crystal; symmetry; case; expt.; functional; remark; result
FeOBr (iron oxybromide); P2/c, monoclinic; neutral Br-site vacancy, 24 atoms per supercell; -; HSE; doubtful; calculated widest gap near the Fermi level 1.101 eV
Rb2KNbO4; I-42m; neutral K-on-Rb antisite, 40-atom cell; -; SG4; -; "calculated widest gap near the Fermi level 3.469 eV; calculated gap between filled and empty levels 3.469 eV"
VNbW2O10; P4mm, tetragonal; neutral O-site vacancy (next to 1 V and 1 W), 28 atoms per supercell; -; optPBE-vdW; doubtful: the moment doesn't fit the electron count, so bands are partly filled on this k-mesh; "calculated widest gap near the Fermi level 2.505 eV; calculated gap between filled and empty levels 0.000 eV"
BaWO4 (barium tungstate); C2/c, monoclinic; Cd at the W position, 1/4 substitution; -; r²SCAN; -; "calculated widest gap near the Fermi level 2.320 eV; calculated gap between filled and empty levels 1.224 eV"
Ruddlesden-Popper Ba2SnO4; I4/mmm; Se substituting for O (next to 2 Sn), 1 in 20; -; GW (G0W0 from r2SCAN); -; "calculated widest gap near the Fermi level 4.087 eV; calculated gap between filled and empty levels 4.087 eV"
In3AlN4; Pmn21; neutral N vacancy (site 3 of 4), 32-atom cell; -; r2SCAN+D4; -; "calculated widest gap near the Fermi level 0.892 eV; calculated gap between filled and empty levels 0.000 eV"
chalcopyrite ZnGeP2; I-42d; Mg substituting for Zn, 1 in 8; undoped ZnGeP2 (I-42d): band gap 2.2 eV; evGW0@r2SCAN; -; "calculated widest gap near the Fermi level 1.740 eV; calculated gap between filled and empty levels 1.740 eV"
ZnAs2 (zinc diarsenide); I4122, tetragonal; neutral As-site vacancy, 24 atoms per supercell; undoped ZnAs2 (P21/c): band gap 0.92 eV; GGA-PBEsol; -; "calculated widest gap near the Fermi level 0.469 eV; calculated gap between filled and empty levels 0.000 eV"
Sr4HfO6; R-3c, rhombohedral; -; -; HSE; -; "calculated widest gap near the Fermi level 5.367 eV; calculated gap between filled and empty levels 5.367 eV"
LaGaSe2; Pm, monoclinic; neutral Se-site vacancy (next to 2 Ga), 24 atoms per supercell; -; HSE; -; "calculated widest gap near the Fermi level 0.674 eV; calculated gap between filled and empty levels 0.674 eV"
LaFe3B4O12; R32, rhombohedral; neutral B-site vacancy (site 2 of 2), 40 atoms per supercell; -; HSE; "not the ground state; doubtful"; calculated widest gap near the Fermi level 1.370 eV
α-quartz GeO2; P3121; Zn substituting for Ge, 1 in 9; undoped GeO2 (hexagonal, quartz type, P3121): band gap 6.6 eV; GGA-PBEsol; -; "calculated widest gap near the Fermi level 2.811 eV; calculated gap between filled and empty levels 0.094 eV"
SrPb3S4; Cmmm, orthorhombic; neutral Sr-site vacancy, 32 atoms per supercell; -; r2SCAN+rVV10; -; "calculated widest gap near the Fermi level 0.984 eV; calculated gap between filled and empty levels 0.000 eV"
stannite-type Cu2ZnSiTe4; -; C at the Si position, 1/5 substitution; undoped Cu2ZnSiTe4 (stannite, I-42m): band gap 1.47 eV (300 K, direct); DSH; doubtful; calculated widest gap near the Fermi level 0.936 eV
In3Al2P3Sb2; Cm; -; -; DSH; -; "calculated widest gap near the Fermi level 1.275 eV; calculated gap between filled and empty levels 1.275 eV"
MgO8Cl2; P21/c, monoclinic; I at the Cl position, 1/8 substitution; -; HSEsol; -; "calculated widest gap near the Fermi level 5.072 eV; calculated gap between filled and empty levels 5.072 eV"
RbNaCuAs; P21/m, monoclinic; neutral Xe interstitial, 32 atoms per supercell; -; DD-r2SCANH; -; "calculated widest gap near the Fermi level 1.706 eV; calculated gap between filled and empty levels 1.706 eV"
Lu2AlNbO7; Cm, monoclinic; neutral interstitial Nb, 33 atoms per supercell; -; RS-DDH; -; "calculated widest gap near the Fermi level 3.391 eV; calculated gap between filled and empty levels 2.781 eV; net spin moment of the cell 1 μB; largest spin moment on one atom 0.415 μB"
wolframite-type magnesium tungstate; P2/c, monoclinic; Sc at the W position, 1/4 substitution; undoped MgWO4 (wolframite, monoclinic, P2/c): band gap 4.06 eV; HSEsol; -; "calculated widest gap near the Fermi level 2.293 eV; calculated gap between filled and empty levels 1.300 eV; net spin moment of the cell 3 μB; largest spin moment on one atom 0.717 μB"
Cd3S2Se; Fdd2, orthorhombic; -; -; HSE; -; "calculated widest gap near the Fermi level 1.867 eV; calculated gap between filled and empty levels 1.867 eV"
CaLu2O4; Fd-3m, cubic; neutral Lu-site vacancy, 28 atoms per supercell; -; B3PW91; -; "calculated widest gap near the Fermi level 3.851 eV; calculated gap between filled and empty levels 0.000 eV; net spin moment of the cell 3 μB; largest spin moment on one atom 0.449 μB"
gamma-indium monoselenide; R3m, rhombohedral; Au at the In position (site 2 of 2), doped with 7.14% gold; undoped InSe (rhombohedral, R3m): band gap 1.32 eV (indirect); HSE; doubtful; calculated widest gap near the Fermi level 0.742 eV
wurtzstannite copper zinc silicon selenide; -; Ga at the Zn position, 1/4 substitution; undoped Cu2ZnSiSe4 (wurtz-stannite, Pmn21): band gap 2.15 eV (indirect, E perpendicular to c, extrapolated to 0 K); HSE; -; "calculated widest gap near the Fermi level 1.014 eV; calculated gap between filled and empty levels 0.000 eV"
Pb7SeTe6; I4/mmm, tetragonal; neutral Te-site vacancy (site 3 of 3), 28 atoms per supercell; -; HLE16; -; "calculated widest gap near the Fermi level 0.787 eV; calculated gap between filled and empty levels 0.787 eV"
TiSi7C8; Cm, monoclinic; neutral C-site vacancy (site 1 of 8), 32 atoms per supercell; -; HSE; -; "calculated widest gap near the Fermi level 1.246 eV; calculated gap between filled and empty levels 0.134 eV"
rh-indium oxide; -; Fe at the In position, 1/16 substitution; undoped In2O3 (corundum type, R-3c): band gap 3.0 eV (approximate); DD-r2SCANH; -; "calculated widest gap near the Fermi level 3.624 eV; calculated gap between filled and empty levels 3.624 eV; net spin moment of the cell 5 μB; largest spin moment on one atom 4.279 μB"
Ba6Ge2O; P21/c, monoclinic; -; -; HISS; doubtful; "calculated widest gap near the Fermi level 0.368 eV; calculated gap between filled and empty levels 0.368 eV"
Sn6SiO8; I-4m2, tetragonal; Pb at the Sn position, 1/12 substitution; -; B1WC; -; "calculated widest gap near the Fermi level 2.181 eV; calculated gap between filled and empty levels 2.181 eV"
alpha-SnS; Pnma; Na substituting for Sn, 1 in 16; undoped SnS (orthorhombic, Pnma): band gap 1.09 eV (300 K); HSE; -; "calculated widest gap near the Fermi level 0.979 eV; calculated gap between filled and empty levels 0.000 eV"
ordered Ge0.25Si0.75; P-4m2, tetragonal; Sn at the Si position (site 3 of 4), 1/24 substitution; -; r2SCAN+rVV10; -; "calculated widest gap near the Fermi level 0.581 eV; calculated gap between filled and empty levels 0.581 eV"
Al8PAs3Sb4; Pm, monoclinic; Sn at the Al position (site 7 of 8), 1/16 substitution; -; HSE; -; "calculated widest gap near the Fermi level 0.400 eV; calculated gap between filled and empty levels 0.000 eV"
LiYS2; I41/amd, tetragonal; neutral Y on the Li site, 32 atoms per supercell; -; HSE; doubtful: a hybrid seldom loses a moment, so this one has probably kept a false state from its start; "calculated widest gap near the Fermi level 2.239 eV; calculated gap between filled and empty levels 0.000 eV; net spin moment of the cell 0.000 μB; largest spin moment on one atom 0.000 μB"